Simulation summary

HSE06 run on Rb2CoAuO4 in #38 finished: computed least direct gap = 3.96 eV, computed band gap with spin-orbit coupling = 3.84 eV
HSE06 run on C5H15NO7P2 in P-1 finished: computed least direct gap = 7.90 eV, computed band gap with spin-orbit coupling = 7.78 eV
HSE06 run on Na2SnGeO5 in #129 finished: computed least direct gap = 3.74 eV, computed band gap with spin-orbit coupling = 3.73 eV, computed least direct gap with spin-orbit coupling = 3.73 eV
HSE06 run on Ba3InCmS6 in R-3c finished: computed least direct gap = 3.48 eV, computed band gap with spin-orbit coupling = 3.33 eV
HSE06 run on Rb2CdCl2F2 in #139 finished: computed least direct gap = 5.62 eV, computed band gap with spin-orbit coupling = 5.39 eV
HSE06 run on FrKPo2 in P-6m2 finished: computed least direct gap = 0.99 eV, computed band gap with spin-orbit coupling = 0.10 eV, computed least direct gap with spin-orbit coupling = 0.53 eV
GW (G0W0@r2SCAN) run on ZrMoO5 in C2/c finished: computed least direct gap = 4.55 eV, quasiparticle weight at valence top = 0.75, quasiparticle weight at conduction bottom = 0.79, computed band gap with spin-orbit coupling = 4.51 eV, computed least direct gap with spin-orbit coupling = 4.55 eV
r²SCAN run on YAuSe2 in #40 finished: computed least direct gap = 1.28 eV, computed band gap with spin-orbit coupling = 1.09 eV
HSE06 run on Na3Mg2NpS6 in #12 finished: computed least direct gap = 2.12 eV
HSE06 run on Ba2BN2F in Pnma finished: computed least direct gap = 3.69 eV, computed band gap with spin-orbit coupling = 3.70 eV
HSE06 run on Ba3SbP in #14 finished: computed least direct gap = 1.36 eV, computed band gap with spin-orbit coupling = 1.28 eV, computed least direct gap with spin-orbit coupling = 1.34 eV
HSE06 run on NaPb2ScO6 in #146 finished: computed least direct gap = 2.04 eV, computed band gap with spin-orbit coupling = 2.00 eV, computed least direct gap with spin-orbit coupling = 2.04 eV
HSE06 run on NaBr3 in #62 finished: computed least direct gap = 3.27 eV, computed band gap with spin-orbit coupling = 3.16 eV
HSE06 run on Hf2Se3S in Pmn21 finished: computed least direct gap = 1.34 eV, computed band gap with spin-orbit coupling = 1.13 eV, computed least direct gap with spin-orbit coupling = 1.19 eV; vs experimental value: Hf2Se3S (alloy, P-3m1): band gap 1.35 eV (300 K, optical absorption edge)
HSE06 run on Ba8NSe3S3 in #166 finished: computed least direct gap = 0.73 eV
HSE06 run on RbKSiS3 in #12 finished: computed least direct gap = 3.92 eV, computed band gap with spin-orbit coupling = 3.84 eV
HSE06 run on C16H13N3O5S in #2 finished: computed least direct gap = 3.20 eV, computed band gap with spin-orbit coupling = 3.20 eV
HSE06 run on Fr3Sb in #225 finished: computed least direct gap = 1.11 eV, computed band gap with spin-orbit coupling = 0.59 eV, computed least direct gap with spin-orbit coupling = 0.88 eV
HSE06 run on RbV2SbO8 in #12 finished: computed least direct gap = 4.65 eV, computed band gap with spin-orbit coupling = 4.37 eV, computed least direct gap with spin-orbit coupling = 4.65 eV
HSE06 run on Pb3Zr2TiO9 in Cm finished: computed least direct gap = 4.10 eV, computed band gap with spin-orbit coupling = 3.51 eV, computed least direct gap with spin-orbit coupling = 3.81 eV
r²SCAN run on AgPaVS4 in #74 finished: computed least direct gap = 0.58 eV, computed band gap with spin-orbit coupling = 0.41 eV
HSE06 run on AmSi2O2N2 in #1 finished: computed least direct gap = 1.51 eV
HSE06 run on RePCl9 in #2 finished: computed least direct gap = 2.78 eV
r²SCAN run on orthorhombic CuGeO3 in Pmma finished: computed least direct gap = 1.98 eV; vs experimental value: CuGeO3 (dehydrated dioptase type, R-3): band gap 3.47 eV (powder, 300 K, UV-VIS reflectance)